DFT results

rhombohedral YZnPS (space group R-3m, #166)
functional: r2SCAN+SOC
valence split off energy: 0.061 eV
valence spin splitting: 0.00 meV
valence spin splitting coefficient α: 0.00 eV Å
conduction spin splitting: 0.00 meV
conduction spin splitting coefficient α: 0.00 eV Å

monoclinic La3CoGe (space group P21/m, #11)
functional: r2SCAN meta-GGA
electrons per atom (filled shells, Ge 4s): 1.4
band centre from the Fermi level (filled shells, Ge 4s): -8.20 eV
electrons per atom (filled shells, Ge 4p): 2.9
band centre from the Fermi level (filled shells, Ge 4p): -2.08 eV

La3Ir4Ga2 (space group C2/m)
functional: r2SCAN meta-GGA
elastic constant (C11): 147 GPa
elastic constant (C12): 94.9 GPa
elastic constant (C13): 98.7 GPa
elastic constant (C22): 172 GPa
elastic constant (C23): 87.7 GPa
elastic constant (C33): 152 GPa

triclinic Ba2MgMo4O10(SeO3)4 (space group P1, #1)
functional: r2SCAN+U
formation energy: -1.83 eV per atom

orthorhombic MgScGaS4 (space group Pnma, #62)
functional: r2SCAN meta-GGA
formation energy: -1.57 eV per atom

tetragonal La3Zr (space group I4/mmm, #139)
functional: r2SCAN meta-GGA
unscreened plasma energy of free electrons: 4.11 eV
lowest plasmon: 10.36 eV
plasmonic quality −ε1/ε2 at 633 nm: 0.61
sunlight absorbed by an opaque piece: 27 %
daylight through a 10 nm film: 17 %
width of hyperbolic range: 0.00 eV

monoclinic SrCe5P6 (space group C2/m, #12)
functional: r2SCAN+rVV10
plasma frequency: 0.93 eV
rms Fermi velocity: 0.65 ×10⁵ m/s
resistivity times mean free path: 69.1 ×10⁻¹⁶ Ω m²
lowest plasma frequency: 0.89 eV
highest plasma frequency: 0.96 eV
resistivity times mean free path along best axis: 65.2 ×10⁻¹⁶ Ω m²

BaAg2SiTeS3 (space group P1)
functional: HSE06 hybrid DFT
calculated band gap: 1.77 eV

orthorhombic BiCu2O2(AsO4) (space group Pnma, #62)
functional: HSE06 hybrid DFT
calculated least direct gap: 3.59 eV
calculated band gap with spin-orbit coupling: 3.57 eV

monoclinic BaSr5Te6 (space group C2/m, #12)
functional: r2SCAN+rVV10
gap slope with pressure: -68.1 meV/GPa
calculated gap slope with log volume: 2.44 eV
calculated least direct gap slope with log volume: 1.59 eV
hydrostatic bulk modulus: 35.8 GPa

orthorhombic SrPd4Si (space group Pmma, #51)
functional: r2SCAN meta-GGA
states at the Fermi level: 0.33 per eV per atom

trigonal AcFePoO6 (space group P-31c, #163)
functional: r2SCAN+U
formation energy: -1.96 eV per atom

Ni8Si (space group I4/mmm)
functional: r2SCAN meta-GGA
reflectance (450 nm): 62 %
reflectance (550 nm): 66 %
reflectance (633 nm): 66 %
reflectance (650 nm): 67 %

Sr2Pt8As (space group Amm2)
functional: r2SCAN meta-GGA
states at Fermi level with spin-orbit coupling: 0.49 per eV per atom

triclinic RbSrFe2Br8 (space group P1, #1)
functional: r2SCAN+U+rVV10 shifted to the HSE06 gap
refractive index at long wavelengths: 1.86
electronic permittivity: 3.46
refractive index at 589 nm: 1.98
birefringence at long wavelengths: 0.055
birefringence at 589 nm: 0.081
onset of direct absorption at 1 per μm: 1.65 eV

orthorhombic Sr4Sn2Se9 (space group Pbam, #55)
functional: r2SCAN+rVV10
volume: 27.7 Å³ per atom
lab value: volume = 27.64 Å³/atom (293 K, diffraction)

MnPd2Au2 (space group C2/m)
functional: r2SCAN meta-GGA
states at Fermi level with spin-orbit coupling: 0.34 per eV per atom

tetragonal Sr2ScO3Cl (space group P4/nmm, #129)
functional: r2SCAN meta-GGA
distance to the next valence band: 0.00 eV

tetragonal Pu2Ti2O5Te2 (space group I4/mmm, #139)
functional: r2SCAN+rVV10
net magnetic moment: 0.91 μB per atom

LaAg2 (space group Imma)
functional: r2SCAN meta-GGA
states at the Fermi level: 0.80 per eV per atom

tetragonal CsAt2F (space group P4/mmm, #123)
functional: r2SCAN+rVV10 shifted to the HSE06 gap
refractive index at 589 nm (across c): 1.83
refractive index at 589 nm (along c): 2.90

tetragonal RaMg2OsH8 (space group P42/mmc, #131)
functional: r2SCAN+SOC
valence spin splitting: 0.00 meV
valence spin splitting coefficient α: 0.00 eV Å
conduction spin splitting: 0.00 meV
conduction spin splitting coefficient α: 0.00 eV Å

rhombohedral Sc4Co2Ru (space group R-3m, #166)
functional: r2SCAN meta-GGA
plasma frequency: 2.41 eV
rms Fermi velocity: 2.19 ×10⁵ m/s
resistivity times mean free path: 20.5 ×10⁻¹⁶ Ω m²
lowest plasma frequency: 1.79 eV
highest plasma frequency: 2.67 eV
resistivity times mean free path along best axis: 16.9 ×10⁻¹⁶ Ω m²

tetragonal Mg2Ag2Bi (space group P4/mbm, #127)
functional: r2SCAN meta-GGA
states at the Fermi level: 0.44 per eV per atom